Calculated properties

compound  symmetry  system  theory  remark  result  measured
Ge₄STe₃  #6  +4.5% isotropic strain within the (010) plane  r2SCAN+rVV10  -  hole conductivity effective mass (directional harmonic mean) 0.186 m0; avg. in-plane stress (+ = tension) 1.096 GPa  -
Sr₂PdO₃  #71  -1.5% isotropic strain within the (100) plane  DFT (PBE)  -  lowest Γ-point phonon frequency excluding acoustic modes (imaginary reported as negative) -163.8 cm⁻¹  -
NaSbTe2  P3m1  -  PET-OMat-S (machine-learned potential)  -  lowest Γ-point phonon frequency excluding acoustic modes (imaginary reported as negative) 39.69 cm⁻¹  -
Sn₃GeSi₂N₈  #6  -2.25% isotropic strain within the (001) plane  DFT (PBE)  -  computed minimum direct band gap 1.026 eV  -
Nb4TaN5  C2/m  -  DFT (PBE)  -  density ρ 9.518 g/cm³; average nearest-neighbor distance 2.172 Å; unit-cell parameter a 10.35 Å; b lattice parameter 3.102 Å; cell parameter along the c axis 7.785 Å; angle between the a and c axes of the conventional cell 119.6 °  -
hexagonal LiO  P63/mmc  +1.5% biaxial strain in the (0001) plane  PET-OMat-S (machine-learned potential)  -  energy relative to the unstrained structure 2.482 meV atom⁻¹; avg. in-plane stress (+ = tension) 3.116 GPa  -
YAgGe  #189  -3% uniaxial deformation along [112̄0], cell otherwise fixed  DFT (r2SCAN)  doubtful: the k-mesh, or the interpolation on it, may be too coarse  density of states within about 0.2 eV of the Fermi energy 0.105 states/eV per atom  -
NbWMo₂S₈  #187  at 0.5 GPa  PBE+D3(BJ)  -  unit-cell parameter a 3.181 Å; cell parameter along the c axis 23.85 Å; density ρ 5.760 g/cm³; average nearest-neighbor distance 2.415 Å; shortest W–neighbor distance in the first coordination shell 2.412 Å; longest W bond length in the first coordination shell 2.412 Å  -
InScO₃  #156  -2.4% isotropic strain within the (112̄0) plane  MACE-MPA-0 (machine-learned potential)  -  energy relative to the unstrained structure 8.693 meV atom⁻¹; avg. in-plane stress (+ = tension) -4.872 GPa  -
KSc₃VP₄  #215  -1.2% isotropic strain within the (001) plane  PET-OMat-S (machine-learned potential)  -  energy relative to the unstrained structure 1.436 meV atom⁻¹; avg. in-plane stress (+ = tension) -0.721 GPa  -
Nb₃B₄  #71  -1% isotropic strain within the (001) plane  PET-OMAD-S (machine-learned potential)  -  volume 10.2 A^3/atom  unstrained Nb3B4 (Immm): volume = 10.97 Å³/atom (diffraction)
LaBiFe₂O₆  #155  ISPIN = 1  DFT (PBEsol)  -  volume 10.8 A^3/atom  -
MgInAlO₄  #160  -1.2% axial strain in the [0001] direction  DFT (PBEsol)  -  effective mass of electrons 0.30 m0  -
GeSn₅N₈  #216  +1.5% axial strain in the [001] direction  DFT (PBEsol)  doubtful: the gap is so narrow that the bands may be inverted  effective mass of electrons 0.10 m0  -
TaVMoC2  R3m  -  PET-OMAD-S (machine-learned potential)  -  lowest Γ-point phonon frequency excluding acoustic modes (imaginary reported as negative) 89.26 cm⁻¹  -
PbSnPCl  R3m  -  PET-OMat-S (machine-learned potential)  -  lowest Γ-point phonon frequency excluding acoustic modes (imaginary reported as negative) 57.35 cm⁻¹  -
beta-Mn₂V₂O₇  #12  +1% isotropic strain within the (100) plane  DFT (PBE)  -  volume 12.7 A^3/atom  unstrained Mn2V2O7 (C2/m): volume = 12.85 Å³/atom (diffraction)
InBNAs  #187  -  PW91  -  computed minimum direct band gap 0.717 eV  -
hcp Fe  P63/mmc  -  DFT (r2SCAN)  doubtful  volume 9.9 A^3/atom  Fe (Im-3m): volume = 11.70 Å³/atom (8 K, diffraction)
W₂Mo₂SeTe₇  #156  sheared by +2.4% between the [11̄00] and [0001] axes  rev-vdW-DF2  -  computed minimum direct band gap 0.754 eV  -
Ge₃Si  #12  +2% axial strain in the [001] direction  Tersoff (force field)  without LO-TO splitting  maximum zone-center phonon frequency (no LO-TO splitting) 488 cm⁻¹  -
AgAl  #187  +1.6% isotropic strain within the (0001) plane  PW91  -  volume 17.5 A^3/atom  unstrained AgAl (R-3m): volume = 17.18 Å³/atom (diffraction)
CsCl-type RbCl  -  +1.2% axial strain in the [110] direction  GW (G0W0 from LDA)  -  computed bandgap energy 7.74 eV  unstrained RbCl (Fm-3m): band gap = 8.29 eV
In₂GaP₂Sb  #156  -  PET-MAD-S 1.6 (machine-learned potential)  -  volume 26.7 A^3/atom  -
fluorite HfO₂  -  -  SCAN  without LO-TO splitting  maximum zone-center phonon frequency (no LO-TO splitting) 587 cm⁻¹  HfO2 (P21/c): highest zone-centre phonon = 773 cm⁻¹ (Raman scattering)
GaAl₂B₃N₆  #156  -  AM05  -  volume 8.3 A^3/atom  -
SbSBr  #62  +2.4% isotropic strain within the (100) plane  DFT-LDA  -  energy relative to the unstrained structure 5.126 meV atom⁻¹; avg. in-plane stress (+ = tension) 1.277 GPa  -
Mn₂OF₃  #74  -  PBE+U  -  volume 12.5 A^3/atom  -
Ba2BiNbO6  Amm2  at 2.5 GPa  MACE-MPA-0 (machine-learned potential)  -  volume 16.7 A^3/atom  -
3C-Ag  -  -  DFT-LDA  -  density of states within about 0.2 eV of the Fermi energy 0.256 states/eV per atom; Fermi velocity averaged over the Fermi surface 14.36 10⁵ m/s; arithmetic mean of the Voigt and Reuss shear moduli 37.69 GPa; Young's modulus (Voigt–Reuss–Hill average) 103.7 GPa; elastic constant C11 165.9 GPa; elastic constant C12 126.0 GPa  shear modulus = 30.3 GPa (fcc), Young's modulus = 76 GPa (fcc, annealed), C11 = 124 GPa (single crystal, 300 K), C12 = 93.4 GPa (fcc, 298 K)
WMo₂C₃  #187  -  DFT (PBEsol)  doubtful: it includes the strain energy of another functional's geometry  formation enthalpy -0.23 eV per atom  -
SrZrCO  #156  -  DFT (PBEsol)  -  volume 18.6 A^3/atom  -